Computed values

tetragonal SnO by HSE06+D3 -> cell volume per atom 16.4 Å³/atom [lab value: volume 17.46 Å³/atom (diffraction)]
CdCl2 (R-3m) by PBEsol -> cell volume per atom 26.3 Å³/atom [lab value: volume 24.94 Å³/atom (diffraction)]
PbBrF (P4/nmm) by r2SCAN -> cell volume per atom 22.5 Å³/atom [lab value: volume 22.10 Å³/atom (diffraction)]
HgGdCsSe3 (Cmcm) by r2SCAN -> cell volume per atom 32.5 Å³/atom [lab value: volume 31.44 Å³/atom (153 K, diffraction)]
CuCa2O3 (Immm) by r²SCAN0 -> cell volume per atom 12.3 Å³/atom [lab value: volume 12.56 Å³/atom (diffraction)]
Cr2S3O12 (R-3) by BLYP -> cell volume per atom 13.3 Å³/atom [lab value: volume 12.30 Å³/atom (diffraction)]
RbBiGeS4 (P21/c) by HSEsol -> cell volume per atom 27.1 Å³/atom [lab value: volume 27.41 Å³/atom (153 K, diffraction)]
IrSi3 (P63mc) by PBEsol -> cell volume per atom 15.3 Å³/atom [lab value: volume 13.57 Å³/atom (diffraction)]
Ti2LiO4 spinel by PBEsol -> cell volume per atom 10.4 Å³/atom [lab value: volume 10.55 Å³/atom (diffraction)]
USi3 (Pm-3m) by optB88-vdW -> cell volume per atom 16.7 Å³/atom [lab value: volume 16.36 Å³/atom (diffraction)]
paraelectric SbSI by vdW-DF2 -> cell volume per atom 35.1 Å³/atom [lab value: volume 29.73 Å³/atom (diffraction)]
full-Heusler SnTiNi2 by BLYP -> cell volume per atom 15.0 Å³/atom [lab value: volume 14.11 Å³/atom (diffraction)]
C15 Al2Ca (Fd-3m) by PET-OMat (a learned potential that was trained on PBE), at its own relaxed structure and not DFT's -> cell volume per atom 21.5 Å³/atom [lab value: volume 21.49 Å³/atom (diffraction)]
La3Ni (Pnma) by vdW-DF2 -> cell volume per atom 33.6 Å³/atom
ZnCo2O4 (Fd-3m) by vdW-DF-cx -> cell volume per atom 9.4 Å³/atom
CaTe2O5 (P21/c) by HSE06 -> cell volume per atom 17.5 Å³/atom [lab value: volume 16.87 Å³/atom (293 K, diffraction)]
half-Heusler CoTiSb by BLYP -> cell volume per atom 17.8 Å³/atom
Ta2K3AsS11 (Cc) by optB88-vdW -> cell volume per atom 24.7 Å³/atom [lab value: volume 24.22 Å³/atom (100 K, diffraction)]
α-Ti by r²SCAN+D3 -> cell volume per atom 16.9 Å³/atom [lab value: volume 17.66 Å³/atom (diffraction)]
Sn4As3 (R-3m) by vdW-DF-cx -> cell volume per atom 24.9 Å³/atom [lab value: volume 24.76 Å³/atom (diffraction)]
Cu2ZnSnSe4 (I-42m) by HSEsol -> cell volume per atom 22.6 Å³/atom [lab value: volume 22.93 Å³/atom (diffraction)]
full-Heusler MnCo2Si by BLYP -> cell volume per atom 11.6 Å³/atom [lab value: volume 11.09 Å³/atom (diffraction)]
zircon-type LuPO4 (I41/amd) by r²SCAN+D3 -> cell volume per atom 11.4 Å³/atom [lab value: volume 11.40 Å³/atom (diffraction)]
Lu5Ge3 (P63/mcm) by vdW-DF-cx -> cell volume per atom 22.2 Å³/atom
InNaSe2 (R-3m) by PBE+D3 -> cell volume per atom 23.6 Å³/atom [lab value: volume 23.79 Å³/atom (diffraction)]
IrO2 (P42/mnm) by HSE06 -> cell volume per atom 10.6 Å³/atom [lab value: volume 10.68 Å³/atom (diffraction)]
Li2SO4·H2O (P21) by r²SCAN+rVV10 -> cell volume per atom 9.9 Å³/atom [lab value: volume 10.33 Å³/atom (diffraction)]
hcp Mg by PBEsol, at 300 K with vibrations, on the crystal relaxed again in that -> cell volume per atom 23.1 Å³/atom [lab value: volume 23.24 Å³/atom (diffraction)]
2-MnP4 by r²SCAN+D3 -> cell volume per atom 14.3 Å³/atom [lab value: volume 14.61 Å³/atom (diffraction)]
BaHgSe2 (Pmc21) by optB86b-vdW -> cell volume per atom 31.0 Å³/atom [lab value: volume 30.76 Å³/atom (153 K, diffraction)]
CuCdSe2O6 (P21/c) by MS2 -> cell volume per atom 14.4 Å³/atom [lab value: volume 14.13 Å³/atom (293 K, diffraction)]
K2B4O7 (P-1) by rev-vdW-DF2 -> cell volume per atom 11.9 Å³/atom [lab value: volume 11.92 Å³/atom (diffraction)]